{"compound": "Mn2PtNi", "space_group": "Pmmm", "system": "+1.5% biaxial strain in the (001) plane", "method": "LDA", "remark": "doubtful", "volume [Å³/atom]": 11.6}
{"compound": "orthorhombic ordered Sn0.5Ge0.5S", "space_group": "Pmn2_1, no. 31", "system": "at 4 GPa", "method": "LDA", "volume [Å³/atom]": 19.6}
{"compound": "cubic perovskite MgSnO3", "method": "PET-OMAD-S (machine-learned potential)", "volume [Å³/atom]": 12.7}
{"compound": "ScAlN2", "space_group": "R-3m", "system": "+2% uniaxial strain along [11-20]", "method": "AM05", "volume [Å³/atom]": 9.9}
{"compound": "Ti2Mo2Co5Ni", "space_group": "P4/mmm", "method": "PBE", "volume [Å³/atom]": 12.8}
{"compound": "trigonal Hf6CN5", "space_group": "P-3m1, no. 164", "system": "-0.5% uniaxial strain along [1-100]", "method": "PBEsol", "volume [Å³/atom]": 11.5}
{"compound": "hexagonal ordered Ba0.5Sr0.5Pt5", "space_group": "P6/mmm, no. 191", "system": "+2% biaxial strain in the (0001) plane", "method": "PBE", "volume [Å³/atom]": 19.9}
{"compound": "monoclinic Ga5AlN6", "space_group": "Cm, no. 8", "system": "+1.5% biaxial strain in the (001) plane", "method": "PBE", "volume [Å³/atom]": 11.8}
{"compound": "tetragonal Zr2CuZnSi4", "space_group": "P-4m2, no. 115", "method": "PET-OMAD-S (machine-learned potential)", "volume [Å³/atom]": 15.3}
{"compound": "orthorhombic LaLuAl2O6", "space_group": "Imm2, no. 44", "method": "SevenNet-0+D3(BJ) (machine-learned potential)", "volume [Å³/atom]": 10.4}
{"compound": "matlockite PbFCl", "system": "-1.5% biaxial strain in the (001) plane", "method": "SevenNet-l3i5 (machine-learned potential)", "volume [Å³/atom]": 21.0, "experiment": "unstrained PbFCl (P4/nmm): volume = 20.40 Å³/atom (diffraction)"}
{"compound": "ZnGeO2", "space_group": "Pnma", "method": "LDA", "volume [Å³/atom]": 14.5}
{"compound": "thortveitite-type Mg2As2O7", "system": "-1% biaxial strain in the (001) plane", "method": "PBE", "volume [Å³/atom]": 12.2, "experiment": "unstrained Mg2As2O7 (C2/m): volume = 11.77 Å³/atom (diffraction)"}
{"compound": "NbMo2", "space_group": "Fmmm", "method": "PBE", "volume [Å³/atom]": 16.5}
{"compound": "tetragonal ScCu2", "space_group": "I4/mmm, no. 139", "system": "-0.8% biaxial strain in the (001) plane", "method": "PBE", "volume [Å³/atom]": 15.2}
{"compound": "trigonal CuBe2As2", "space_group": "P-3m1, no. 164", "method": "MACE-MPA-0 (machine-learned potential)", "volume [Å³/atom]": 14.9}
{"compound": "Cu2PbPAs", "space_group": "P4mm", "system": "at 8 GPa", "method": "PBE", "volume [Å³/atom]": 19.1}
{"compound": "orthorhombic Ba2SrHfTi2O9", "space_group": "Cmmm, no. 65", "method": "PBE", "volume [Å³/atom]": 13.5}
{"compound": "tetragonal In5Bi3", "space_group": "I4/mcm, no. 140", "system": "-2% uniaxial strain along [110]", "method": "PET-OMAD-S (machine-learned potential)", "volume [Å³/atom]": 27.9}
{"compound": "trigonal PdNiIn2Sn4", "space_group": "P-3m1, no. 164", "method": "vdW-DF-C09", "volume [Å³/atom]": 23.1}
{"compound": "monoclinic ordered Ge0.25Si0.75", "space_group": "C2/m, no. 12", "system": "-1.5% uniaxial strain along [100]", "method": "GFN1-xTB (tight binding)", "volume [Å³/atom]": 22.3}
{"compound": "PbMgFeH6", "space_group": "F-43m", "system": "at 12 GPa", "method": "MACE-MPA-0 (machine-learned potential)", "volume [Å³/atom]": 7.9}
{"compound": "rhombohedral ordered In0.4Ga0.6As", "space_group": "R3m, no. 160", "system": "+3% biaxial strain in the (0001) plane", "method": "PBEsol", "volume [Å³/atom]": 26.0}
{"compound": "orthorhombic Ba2ScCoO5", "space_group": "Imma, no. 74", "method": "PBE+U", "volume [Å³/atom]": 15.5}
{"compound": "rhombohedral SnGeSeTe", "space_group": "R3m, no. 160", "method": "vdW-DF-cx", "volume [Å³/atom]": 26.8}
{"compound": "trigonal Cs4Au6S5", "space_group": "P31m, no. 157", "system": "-1.5% uniaxial strain along [11-20]", "method": "PET-OMat-S+D3(BJ) (machine-learned potential)", "volume [Å³/atom]": 32.1, "experiment": "unstrained Cs4Au6S5 (P31m): volume = 32.04 Å³/atom (diffraction)"}
{"compound": "rhombohedral Sc4InAl2N7", "space_group": "R3m, no. 160", "method": "PBE", "volume [Å³/atom]": 10.9}
{"compound": "hexagonal ordered GaTe0.5Se0.5", "space_group": "P-6m2, no. 187", "method": "PET-OMat-S+D3(BJ) (machine-learned potential)", "volume [Å³/atom]": 27.2}
{"compound": "fluorite-type SnO2", "space_group": "Fm-3m", "method": "PBE+SOC", "volume [Å³/atom]": 11.3, "experiment": "SnO2 (P42/mnm): volume = 11.92 Å³/atom (diffraction)"}
{"compound": "monoclinic ZrNb2MoN4", "space_group": "P2/m, no. 10", "system": "-0.8% uniaxial strain along [010]", "method": "MACE-MPA-0 (machine-learned potential)", "volume [Å³/atom]": 11.1}
{"compound": "monoclinic ordered AlP0.5As0.5", "space_group": "Cm, no. 8", "system": "+1.6% biaxial strain in the (001) plane", "method": "GFN1-xTB (tight binding)", "volume [Å³/atom]": 21.9}
{"compound": "orthorhombic Ba3Pb2SnO9", "space_group": "Cmmm, no. 65", "system": "at 10 GPa", "method": "PBE", "volume [Å³/atom]": 14.7}